DFT results

1. BiSbSe<sub>2</sub>Te in R3m: r2SCAN+D3(BJ) a-axis lattice constant 4.174 angstrom, unit-cell edge length c 29.62 angstrom, ρ 6.870 g cm⁻³, average nearest-neighbor distance 2.900 angstrom, average layer spacing d<sub>avg</sub> 9.873 angstrom; vs experiment: a = 4.16, c = 29.41 Å (powder XRD of crushed crystals)
2. tetragonal ordered Rb<sub>0.5</sub>K<sub>0.5</sub>Cl in P4/mmm, Ba replacing K, 1/8 substitution: DFT (LDA) a-axis lattice constant 4.427 angstrom, unit-cell edge length c 6.260 angstrom, average nearest-neighbor distance at the 6-coordinate dopant site 3.094 angstrom, relative change in mean atomic volume 0.505 %
3. BaF<sub>4</sub>Sr in R-3m: DFT-PBE a-axis lattice constant 4.304 angstrom, unit-cell edge length c 21.02 angstrom, ρ 4.447 g cm⁻³, average nearest-neighbor distance 2.574 angstrom, shortest interatomic distance d<sub>min</sub> 2.522 angstrom
4. In<sub>2</sub>N<sub>5</sub>Sc<sub>3</sub> in C2/m, substitutional tin impurity at the scandium site (site 1 of 2), 1 out of 9: DFT-PBE a-axis lattice constant 10.79 angstrom, unit-cell edge length b 3.268 angstrom, unit-cell edge length c 8.000 angstrom, average nearest-neighbor distance at the 6-coordinate dopant site 2.270 angstrom, relative change in mean atomic volume 0.968 %
5. AsIn<sub>3</sub>PSb in Imm2: DFT-r2SCAN a-axis lattice constant 4.386 angstrom, unit-cell edge length b 4.387 angstrom, unit-cell edge length c 18.49 angstrom, ρ 5.341 g cm⁻³, average nearest-neighbor distance 2.652 angstrom, shortest interatomic distance d<sub>min</sub> 2.601 angstrom
6. HfSiC2 in R3m: DFT (LDA) a-axis lattice constant 3.260 angstrom, unit-cell edge length c 16.61 angstrom
7. Ge<sub>3</sub>Mo<sub>2</sub>Si<sub>5</sub>W<sub>2</sub> in Pm: DFT-PBEsol a-axis lattice constant 4.592 angstrom, unit-cell edge length b 4.584 angstrom, unit-cell edge length c 7.944 angstrom
8. AlAsPTl in P3m1, substitutional tin impurity at the arsenic site (next to 1 Al and 3 Tl), x_Sn = 12.5%: DFT-PBE a-axis lattice constant 4.151 angstrom, unit-cell edge length c 13.97 angstrom, average nearest-neighbor distance at the 4-coordinate dopant site 2.741 angstrom, relative change in mean atomic volume 1.113 %
9. BTO in Amm2, substitutional chlorine impurity at the oxygen site (next to 2 Ti), x_Cl = 16.7%: DFT-PBE a-axis lattice constant 4.400 angstrom, unit-cell edge length b 5.791 angstrom, unit-cell edge length c 5.801 angstrom, average nearest-neighbor distance at the 2-coordinate dopant site 2.454 angstrom, relative change in mean atomic volume 10.28 %
10. Pb<sub>2</sub>S<sub>3</sub>Se<sub>3</sub>Sn<sub>4</sub> in Pm: DFT-PBE a-axis lattice constant 7.361 angstrom, unit-cell edge length b 4.246 angstrom, unit-cell edge length c 10.51 angstrom
11. GeSbTi in P4/nmm: DFT-PBEsol a-axis lattice constant 3.675 angstrom, unit-cell edge length c 8.146 angstrom, ρ 7.311 g cm⁻³, average nearest-neighbor distance 2.718 angstrom, shortest interatomic distance d<sub>min</sub> 2.599 angstrom; vs experiment: a = 3.702, c = 8.214 Å (295 K, diffraction)
12. β-manganese pyrovanadate in C2/m: DFT-r2SCAN a-axis lattice constant 6.423 angstrom, unit-cell edge length b 8.692 angstrom, unit-cell edge length c 4.996 angstrom, ρ 3.944 g cm⁻³, average nearest-neighbor distance 1.789 angstrom, conventional-cell β 102.2 deg; vs experiment: a = 6.713, b = 8.725, c = 4.969 Å (beta, monoclinic, diffraction, on the paper's own axes), density = 3.79 g/cm³ (thortveitite type, pycnometry)
13. GaSeTeTl in Ama2: DFT-r2SCAN a-axis lattice constant 6.656 angstrom, unit-cell edge length b 11.93 angstrom, unit-cell edge length c 11.84 angstrom
14. Al4AsP3 in P-43m: DFT-PBE a-axis lattice constant 5.561 angstrom
15. GaAl2N3 in P-3m1: DFT-r2SCAN a-axis lattice constant 2.898 angstrom, unit-cell edge length c 7.107 angstrom, ρ 5.322 g cm⁻³, average nearest-neighbor distance 2.039 angstrom, shortest interatomic distance d<sub>min</sub> 2.027 angstrom
16. CHf<sub>2</sub>N<sub>4</sub>Zr<sub>3</sub> in R-3m: DFT-r2SCAN a-axis lattice constant 3.241 angstrom, unit-cell edge length c 39.68 angstrom
17. nickel monosulfide in R-3m, substitutional copper impurity at the nickel site, 1 out of 14: DFT-PBE a-axis lattice constant 3.360 angstrom, unit-cell edge length c 8.240 angstrom, average nearest-neighbor distance at the 6-coordinate dopant site 2.473 angstrom, relative change in mean atomic volume 0.625 %
18. CdHgSSe in R3m, substitutional bismuth impurity at the cadmium site, 1 out of 7: DFT-PBEsol a-axis lattice constant 4.279 angstrom, unit-cell edge length c 20.89 angstrom, average nearest-neighbor distance at the 4-coordinate dopant site 2.791 angstrom, relative change in mean atomic volume 2.753 %
19. 4H-SiC in P63mc, B substituting for C (site 1 of 2), 1 in 16: DFT-PBE a-axis lattice constant 3.101 angstrom, unit-cell edge length c 10.21 angstrom, average nearest-neighbor distance at the 4-coordinate dopant site 1.955 angstrom, relative change in mean atomic volume 1.389 %
20. NiPt<sub>2</sub>RuSi<sub>4</sub> in Pm: DFT-PBEsol a-axis lattice constant 5.409 angstrom, unit-cell edge length b 3.400 angstrom, unit-cell edge length c 5.996 angstrom, ρ 9.971 g cm⁻³, average nearest-neighbor distance 2.366 angstrom, average distance between Ru and its 10 nearest neighbours 2.583 angstrom
21. GaAl3As4 in Amm2: DFT-r2SCAN a-axis lattice constant 4.016 angstrom, unit-cell edge length b 8.028 angstrom, unit-cell edge length c 11.34 angstrom
22. Si<sub>3</sub>Ti<sub>2</sub>Zr<sub>3</sub> in P6<sub>3</sub>/mcm, substitutional niobium impurity at the zirconium site, 1 out of 12: DFT-PBE a-axis lattice constant 7.791 angstrom, unit-cell edge length c 5.316 angstrom, average nearest-neighbor distance at the 15-coordinate dopant site 3.103 angstrom, relative change in mean atomic volume -0.917 %
23. As<sub>5</sub>Ga<sub>3</sub>In<sub>2</sub> in R3m, substitutional silicon impurity at the arsenic site (site 3 of 5), x_Si = 6.67%: DFT-PBEsol a-axis lattice constant 4.121 angstrom, unit-cell edge length c 50.50 angstrom, average nearest-neighbor distance at the 4-coordinate dopant site 2.486 angstrom, relative change in mean atomic volume -0.305 %
24. Al<sub>7</sub>As<sub>5</sub>P<sub>2</sub> in R3m: DFT-r2SCAN a-axis lattice constant 3.972 angstrom, unit-cell edge length c 68.11 angstrom
25. LaIn3 in Pm-3m: DFT-PBE a-axis lattice constant 4.801 angstrom; vs experiment: a = 4.739 Å
26. In2Ga3Sb5 in Cm: DFT-r2SCAN a-axis lattice constant 7.721 angstrom, unit-cell edge length b 4.462 angstrom, unit-cell edge length c 18.45 angstrom
27. HfWN2 in P-6m2, Cl substituting for N, 1 in 18: DFT-r2SCAN a-axis lattice constant 2.955 angstrom, unit-cell edge length c 5.928 angstrom, average nearest-neighbor distance at the 6-coordinate dopant site 2.370 angstrom, relative change in mean atomic volume 2.330 %
28. CdMgO<sub>6</sub>Zn<sub>4</sub> in Pmm2, substitutional manganese impurity at the zinc site (site 2 of 2), 1 out of 8: DFT-PBEsol a-axis lattice constant 3.283 angstrom, unit-cell edge length b 9.980 angstrom, unit-cell edge length c 4.597 angstrom, average nearest-neighbor distance at the 4-coordinate dopant site 2.004 angstrom, relative change in mean atomic volume 0.584 %
29. cadmium metastannate in R32: DFT-r2SCAN a-axis lattice constant 5.569 angstrom, unit-cell edge length c 14.40 angstrom
30. CSi<sub>7</sub> in P-1: DFT-r2SCAN a-axis lattice constant 3.647 angstrom, unit-cell edge length b 6.369 angstrom, unit-cell edge length c 12.14 angstrom
31. InAl2P2As in P3m1, Ge substituting for P (next to 4 Al), 1 in 8: DFT-PBEsol a-axis lattice constant 4.001 angstrom, unit-cell edge length c 9.974 angstrom, average nearest-neighbor distance at the 4-coordinate dopant site 2.441 angstrom, relative change in mean atomic volume 0.981 %
32. GaPt in C2: DFT-PBEsol a-axis lattice constant 3.658 angstrom, unit-cell edge length b 6.621 angstrom, unit-cell edge length c 2.780 angstrom, ρ 13.06 g cm⁻³, average nearest-neighbor distance 2.567 angstrom, average distance between Pt and its 8 nearest neighbours 2.622 angstrom